Computed values

* EuCuSF in P4/nmm, #129, uniaxial ε_[001] = +2%, ε⊥ = 0: PBEsol total magnetic moment per atom 1.75 Bohr magnetons per atom
* CuCoP2O7 in C2, #5: PBEsol total magnetic moment per atom 0.36 Bohr magnetons per atom
* Co3AsO8 in R-3m, #166, external pressure of 20 GPa: LDA total magnetic moment per atom 0.16 Bohr magnetons per atom
* Ti2Co4CuNi in P4/mmm, #123, external pressure of 10 GPa: PBEsol total magnetic moment per atom 0.26 Bohr magnetons per atom
* Y3Co7Ir2 in R-3m, #166: PBEsol total magnetic moment per atom 0.49 Bohr magnetons per atom
* Fe2Au6Ni in C2/m: WC total magnetic moment per atom 0.76 Bohr magnetons per atom
* FeMn2TiO6 in R3, #146: HSE06 total magnetic moment per atom 0.60 Bohr magnetons per atom
* EuCo4P3 in P4/mmm, #123, ε_biax = +2% in the (001) plane: PBEsol total magnetic moment per atom 0.86 Bohr magnetons per atom
* Fe6GaSn in P-6m2, #187, in the Fe6GaGe lattice: r2SCAN total magnetic moment per atom 1.82 Bohr magnetons per atom
* trimanganese silicide in Pm-3n, #223: OFR2 total magnetic moment per atom 0.56 Bohr magnetons per atom
* B1 americium monophosphide: AM05 total magnetic moment per atom 3.00 Bohr magnetons per atom
* rhombohedral double perovskite La2MnNiO6: MS-B86bl total magnetic moment per atom 0.50 Bohr magnetons per atom; vs expt.: La2MnNiO6 (P21/c): saturation moment per atom 0.439 μB (polycrystal, 5 K, magnetization up to 5 T)
* M-type gadolinium orthotantalate in C2/c, #15: HSE06 total magnetic moment per atom 1.17 Bohr magnetons per atom; vs expt.: saturation moment per atom 1.147 μB (powder, saturating magnetisation at 2 K and 9 T)
* BaLaFe4O7 in I-4, #82: mTASK total magnetic moment per atom 1.31 Bohr magnetons per atom
* CeReIn5 in P4/mmm, #123: TM total magnetic moment per atom 0.14 Bohr magnetons per atom
* MnTiF6 in Fm-3m: PBEsol total magnetic moment per atom 0.62 Bohr magnetons per atom
* Cr4Zn2CS in P-3m1, #164: BLYP (remark: not the ground state) total magnetic moment per atom 0.26 Bohr magnetons per atom
* CrRh2Sn in Fm-3m, #225: PBEsol+SOC total magnetic moment per atom 0.96 Bohr magnetons per atom
* NiAs-type CrTe in P63/mmc: LDA total magnetic moment per atom 1.44 Bohr magnetons per atom; vs expt.: saturation moment per atom 1.25 μB
* Cr4MgGa in P4/nmm, #129: r²SCAN+rVV10 (remark: not the ground state; doubtful) total magnetic moment per atom 0.05 Bohr magnetons per atom
* L10 PtFe: r2SCAN (remark: not the ground state) total magnetic moment per atom 0.00 Bohr magnetons per atom; vs expt.: net moment 1.7 μB/atom
* CoNiZnO4 in Imma, #74, external pressure of 10 GPa: HSE06 total magnetic moment per atom 0.14 Bohr magnetons per atom
* TiNiGe in P-6m2, on the lattice of TiIrGe: LDA (remark: doubtful) total magnetic moment per atom 0.00 Bohr magnetons per atom
* Fe6GaCd in P4/mmm, #123, in the Fe6GaIn lattice: r²SCAN+SOC total magnetic moment per atom 1.93 Bohr magnetons per atom
* SmAgAuGa2 in P4/nmm, #129: r2SCAN total magnetic moment per atom 1.19 Bohr magnetons per atom
* Eu3HgSTe3 in R3m, #160, ε_biax = +2% in the (11-20) plane: r2SCAN total magnetic moment per atom 2.62 Bohr magnetons per atom
* VWS3Se in P3m1, at 2 GPa: r²SCAN+D3(BJ)-ATM total magnetic moment per atom 0.15 Bohr magnetons per atom
* Co4Fe in R-3m, #166: r2SCAN total magnetic moment per atom 2.00 Bohr magnetons per atom; vs expt.: Fe0.2Co0.8 (alloy): saturation moment per atom 1.95 μB
* FeS6F2 in P-1, #2, ferromagnetic (001) planes stacked antiferromagnetically: LDA total magnetic moment per atom 0.00 Bohr magnetons per atom
* NaLi2CrO4 in I-42m, #121: HSE06 total magnetic moment per atom 0.12 Bohr magnetons per atom
* Ag2Co5Cu in Cmmm: PBEsol total magnetic moment per atom 1.05 Bohr magnetons per atom
* SnTaVS6 in P-31m, #162: TM (remark: not the ground state) total magnetic moment per atom 0.12 Bohr magnetons per atom